{"formula": "L21 TaNi2Al", "xc": "EAM (force field)", "cell volume per atom [Å3/atom]": 13.7}
{"formula": "In2GaAl2As5", "sg": "C2", "xc": "SevenNet-0 (machine-learned potential)", "cell volume per atom [Å3/atom]": 25.9}
{"formula": "Ni3Fe", "sg": "P4/mmm", "observed": "Ni3Fe (Pm-3m): volume = 11.14 Å³/atom (diffraction)", "xc": "EAM (force field)", "cell volume per atom [Å3/atom]": 10.6}
{"formula": "ScCo4Sn2Ge4", "sg": "I-42m", "xc": "PET-OMat-S (machine-learned potential)", "cell volume per atom [Å3/atom]": 16.3}
{"formula": "Nb5Ru6Pt", "sg": "Immm", "xc": "PBEsol", "cell volume per atom [Å3/atom]": 15.3}
{"formula": "Sc5CuSe8", "sg": "F-43m", "xc": "r2SCAN", "cell volume per atom [Å3/atom]": 24.4}
{"formula": "Cs2KRbMg2Cd2Sb4", "sg": "Fmm2", "xc": "HSE06", "cell volume per atom [Å3/atom]": 35.6}
{"formula": "NaLa2TlSe2S2", "sg": "P2/m", "xc": "PBEsol", "cell volume per atom [Å3/atom]": 28.4}
{"formula": "BaLa2Co", "sg": "P-3m1", "xc": "r2SCAN+rVV10", "cell volume per atom [Å3/atom]": 35.9}
{"formula": "TiMoW4PtAl", "sg": "Pm", "xc": "MACE-MPA-0 (machine-learned potential)", "cell volume per atom [Å3/atom]": 15.7}
{"formula": "ThIrSi3", "sg": "I4mm", "xc": "PET-OMat-S (machine-learned potential)", "cell volume per atom [Å3/atom]": 17.8}
{"formula": "IrCoNiAl3", "sg": "Amm2", "xc": "r2SCAN", "cell volume per atom [Å3/atom]": 12.4}
{"formula": "Ir3Ni", "sg": "I4/mmm", "xc": "MACE-MPA-0 (machine-learned potential)", "cell volume per atom [Å3/atom]": 13.7}
{"formula": "V3NiIr2", "sg": "C2/m", "xc": "r2SCAN", "cell volume per atom [Å3/atom]": 13.1}
{"formula": "HfZr3Ni4Ga2Sb2", "sg": "C2", "xc": "SevenNet-l3i5 (machine-learned potential)", "cell volume per atom [Å3/atom]": 18.6}
{"formula": "Al2GeO5", "sg": "Cmcm", "xc": "PBEsol", "cell volume per atom [Å3/atom]": 10.0}